At the r2SCAN meta-GGA level, Hf2Si (I4/mcm) (+1.5% uniaxial strain along [100]) shows a volume per atom of 18.6 Å^3/atom.
According to HSE12, orthorhombic RhSn2 (Cmce) (-1% strain applied along the [100] axis) has a volume per atom of 20.0 Å^3/atom. Experimentally, unstrained RhSn2 (I4/mcm) has a volume of 19.25 Å³/atom (diffraction).